First-principles data

MgCdSi₂Se₆ (space group C2) / r2SCAN with independent particles and HSE06's gap, at 589 nm / double refraction at 589 nm (if that is longer than the direct-gap wavelength) 0.100 / n at 589 nm (for ħω < direct Eg) 2.46
GaSn2TaO6 (space group R3) / r2SCAN+rVV10 / E_f -2.16 eV per atom
RbIn₄Bi₃ (space group P4/mmm), element: Rb / PET-MAD, harmonic (on a structure that the potential relaxed and DFT didn't) / lowest zone-center optical phonon frequency (MLIP, imaginary shown as negative) 29 cm^-1 / highest Γ-point phonon frequency without LO-TO splitting (machine-learning potential) 116 cm^-1 / minimum phonon frequency over cell-doubling q-points with a machine-learned interatomic potential (negative values denote imaginary frequencies) -7 cm^-1 / MLIP minimum phonon frequency ω_min (negative if imaginary, otherwise 0) -12 cm^-1 / MLIP maximum phonon frequency 125 cm^-1
Ba₂MgF₆ (space group Fm3̄m) / r²SCAN / mean atomic volume 14.8 Å3/atom
GaAsO4 (space group I-4) / r²SCAN / elastic bulk modulus 25 GPa / elastic shear modulus 15 GPa / Young's modulus (Y) 39 GPa
fluorite-type holmium dihydride / r²SCAN / crystallographic density Dx 8.17 g/cm³ / energy relative to the most stable decomposition products -27 meV/atom / density of states at the Fermi energy 0.20 per eV per atom [measured: density = 8.04 g/cm³ (fluorite)]
MnPt₂Zn (space group I4/mmm) / GGA-PBE / magnetic moment 0.00 μB per atom
LiMg₄AlP₄ (space group C2/m), gap: HSE06, wavelength: 589, thickness: 500 / r2SCAN with independent particles and HSE06's gap, where absorption reaches 1 per μm (remark: 1.24 eV above the gap) / threshold energy hν for an absorption coefficient of 1 per micron 2.55 eV
MnVTe2 (space group R-3m) / HSE / calculated smallest direct band-gap energy Eg,dir 1.86 eV
CrB-type SrSi (space group Cmcm) / GGA-PBEsol / square-wire resistivity ρ (w = 8 nm, T = 300 K) 37.6 micro-ohm cm
LiCaN (space group F4̄3m) / r2SCAN+rVV10 / mean atomic volume 13.8 Å3/atom
Ca3InAs3 (space group Cm) / BEEF-vdW / mean atomic volume 26.9 Å3/atom
zinc tungstate (ZnWO₄) (space group P2/c) / r²SCAN / optical permittivity ε_opt 4.91 / frequency of the lowest-lying optic mode at the zone centre 87 cm^-1 / highest optical phonon frequency for q → 0 including the nonanalytic term 901 cm^-1 / mean infrared-active phonon frequency 212 cm^-1 / ionic contribution to the static dielectric constant 12.9
HfTi3CN3 (space group Pm-3m) / r2SCAN, for the best-conducting or the mean polarisation (remark: above a zero of ε1 at 2.31 eV that is too damped to count) / lowest plasmon energy for the most conductive or the average polarisation 15.34 eV
SrCaPt (space group Pnma) / r2SCAN, from the optical spectrum / ωp,intra 2.50 eV
ScPO4·2H2O (space group P21/c) / r²SCAN / optical permittivity ε_opt 2.63 / lowest optic-mode frequency ω_opt,min 48 cm^-1 / highest optical phonon frequency for q → 0 including the nonanalytic term 3571 cm^-1 / greatest of the three principal refractive indices 1.64 / largest principal value of Z*(Sc) 4.23 e
NOF3 (space group P-3m1) / r2SCAN+D4 / crystallographic density Dx 2.02 g/cm³ / energy relative to the most stable decomposition products -121 meV/atom
CsBi2CuS4 (space group Cmc21) / r2SCAN+rVV10 / magnetic moment 0.00 μB per atom
Nb₄C₂PCl₂ (space group R3m) / r2SCAN+rVV10 / crystallographic density Dx 6.09 g/cm³ / cohesive energy 6.46 eV per atom / density of states at the Fermi energy 0.34 per eV per atom
ThTe (space group Pm-3m) / PBEsol, harmonic / lowest Γ-point optical phonon frequency (PBEsol, negative if imaginary) 125 cm^-1 / highest zone-centre vibrational frequency in PBEsol neglecting LO–TO splitting 125 cm^-1 / lowest phonon frequency at cell-doubling q-points (PBEsol, negative if imaginary) 78 cm^-1 / GGA-PBEsol frequency of the leading phonon instability (negative, 0 if absent) 0 cm^-1 / maximum lattice vibrational frequency at the PBEsol level 136 cm^-1 / centroid of the PBEsol phonon density of states 105 cm^-1
Pd₂TeI₂ (space group Cccm) / HSE / calculated E_gap 0.62 eV
stannite Cu₂HgGeTe₄ (space group I4̄2m) / HSE / mean atomic volume 28.8 Å3/atom
CuZn₃ (space group Cmcm) / PBEsol, Reuss's bound at 300 K / Reuss-averaged bulk modulus at 300 K (PBEsol) 105 GPa
CaAl2Si2-type BaMg₂As₂, temperature: 300, bands: hse06, carriers: electrons, doping: 19 / strained cells' stresses (r2SCAN) / longitudinal elastic stiffness given to AMSET 98 GPa
tantalum carbide (TaC) (space group R3̄m) / r²SCAN / E_f -0.63 eV per atom [measured: TaC (Fm-3m): formation enthalpy = -35 kcal/mol (298 K)]
Zr₂Ni₂InSb (space group P4̄m2) / r2SCAN+rVV10 / crystallographic density Dx 7.88 g/cm³ / energy relative to the most stable decomposition products -107 meV/atom / cohesive energy 5.25 eV per atom
CaHgO₂ (space group R3̄m) / r2SCAN+rVV10 / crystallographic density Dx 6.68 g/cm³ / energy relative to the most stable decomposition products -90 meV/atom / cohesive energy 4.12 eV per atom
ZnBe2S3 (space group Cmc21) / perturbation theory (r2SCAN) / ε∞ (AMSET input) 5.2
BaPt (space group P6₃/mmc) / GGA-PBEsol / e-ph-limited resistivity at 300 K, minimised over current direction 29.34 micro-ohm cm / ratio of the resistivity along the least conductive direction to that along the most conductive 1.05
BaAl₂TeI₆ (space group P1) / r²SCAN / E_f -1.14 eV per atom
Ca2CdAs2 (space group Cmc21) / HSE / calculated smallest direct band-gap energy Eg,dir 1.55 eV / crystallographic density Dx 4.43 g/cm³ / energy relative to the most stable decomposition products -48 meV/atom [measured: band gap = 1.0 eV (UV/vis absorption)]
Mo₂Te₃Se (space group P3m1) / r2SCAN+rVV10 / splitting between the top two valence bands at the VBM 0.79 eV / mean valence-band hole mass parallel to the layers 1.09 m₀